DFT results

ZnAl2O4 spinel, +0.5% [110] uniaxial strain
functional: rigid-ion Morse (force field)
volume: 9 Å³/atom
lab value: unstrained ZnAl2O4 (Fd-3m): volume 9.44 Å³/atom (diffraction)